DFT results

1. low quartz (silica), +3% uniaxial strain along [0001], other dimensions held: PBE (remark: without LO-TO splitting) highest-frequency Γ mode without LO–TO splitting 1147 1/cm; vs experiment: unstrained SiO2 (P3221): highest zone-centre phonon = 1157 cm⁻¹ (1.5 K, infrared reflectivity fit)
2. Janus SnSSe in #156: PBE+D3(BJ) (remark: without LO-TO splitting) highest-frequency Γ mode without LO–TO splitting 307 1/cm
3. W2Ta2Ge3Si5 in #6: SevenNet-0 (machine-learned potential) (remark: without LO-TO splitting) highest-frequency Γ mode without LO–TO splitting 299 1/cm
4. Mn2PCl in #156: PET-OMat-S (machine-learned potential) (remark: not the ground state; without LO-TO splitting) highest-frequency Γ mode without LO–TO splitting 502 1/cm
5. Li2AuSn in #216: LDA (remark: without LO-TO splitting) highest-frequency Γ mode without LO–TO splitting 353 1/cm
6. Li2TaNbO6 in #123: MACE-MPA-0 (machine-learned potential) (remark: without LO-TO splitting) highest-frequency Γ mode without LO–TO splitting 895 1/cm
7. cubic cadmium sulfide in #216, -1% uniaxial strain along [111]: AM05 (remark: without LO-TO splitting) highest-frequency Γ mode without LO–TO splitting 237 1/cm; vs experiment: CdS (F-43m): highest zone-centre phonon = 246 cm⁻¹ (film, 4.1 nm, 100 K, in situ resonant Raman)
8. InGaP2 in #115, on the lattice of InGaAs2: PET-MAD-S 1.6 (machine-learned potential) (remark: without LO-TO splitting) highest-frequency Γ mode without LO–TO splitting 297 1/cm; vs experiment: unstrained InGaP2 (alloy, F-43m): highest zone-centre phonon = 372 cm⁻¹ (infrared transmission)
9. Ga5AlAs5Bi in P3m1: MACE-MPA-0 (machine-learned potential) (remark: without LO-TO splitting) highest-frequency Γ mode without LO–TO splitting 327 1/cm
10. WC-type niobium nitride, +1% uniaxial strain along [1-100]: PET-MAD-S 1.6 (machine-learned potential) (remark: without LO-TO splitting) highest-frequency Γ mode without LO–TO splitting 514 1/cm
11. NbMnCoAl in #216, -1.5% biaxial strain in the (001) plane: r2SCAN (remark: without LO-TO splitting) highest-frequency Γ mode without LO–TO splitting 358 1/cm
12. CSi7 in #146: CHGNet 0.3.0 (machine-learned potential) (remark: without LO-TO splitting) highest-frequency Γ mode without LO–TO splitting 702 1/cm
13. willemite-II silicon nitride, +1% uniaxial strain along [111]: PBEsol (remark: without LO-TO splitting) highest-frequency Γ mode without LO–TO splitting 915 1/cm; vs experiment: unstrained Si3N4 (P63/m): highest zone-centre phonon = 1047 cm⁻¹ (Raman)
14. MoSi2-type Au2Al in #139, -3% uniaxial strain along [001]: PBE+D3(BJ) (remark: without LO-TO splitting) highest-frequency Γ mode without LO–TO splitting 205 1/cm
15. Cd2HfZrO6 in #123: SevenNet-l3i5 (machine-learned potential) (remark: without LO-TO splitting) highest-frequency Γ mode without LO–TO splitting 801 1/cm
16. CdZn3O4 in #8: SevenNet-l3i5 (machine-learned potential) (remark: without LO-TO splitting) highest-frequency Γ mode without LO–TO splitting 512 1/cm
17. SnGeSe4 in #65: PBE (remark: without LO-TO splitting) highest-frequency Γ mode without LO–TO splitting 196 1/cm
18. Fe2CoNi in #123: PET-OMat-S (machine-learned potential) (remark: without LO-TO splitting) highest-frequency Γ mode without LO–TO splitting 253 1/cm
19. Ge3Si11 in #160: Tersoff (force field) (remark: without LO-TO splitting) highest-frequency Γ mode without LO–TO splitting 529 1/cm
20. In5Ga2SbAs6 in #160: GFN1-xTB (tight binding) (remark: without LO-TO splitting) highest-frequency Γ mode without LO–TO splitting 252 1/cm
21. LaPb3 in #221, on the lattice of LaSn3: AM05 (remark: without LO-TO splitting) highest-frequency Γ mode without LO–TO splitting 146 1/cm
22. GeSb2S4, 2D sheet: PBE (remark: without LO-TO splitting) highest-frequency Γ mode without LO–TO splitting 283 1/cm
23. Li2CuBi in #225: PET-OMat-S (machine-learned potential) (remark: without LO-TO splitting) highest-frequency Γ mode without LO–TO splitting 313 1/cm
24. KCdSb in #129, +3% biaxial strain in the (001) plane: PBEsol (remark: without LO-TO splitting) highest-frequency Γ mode without LO–TO splitting 138 1/cm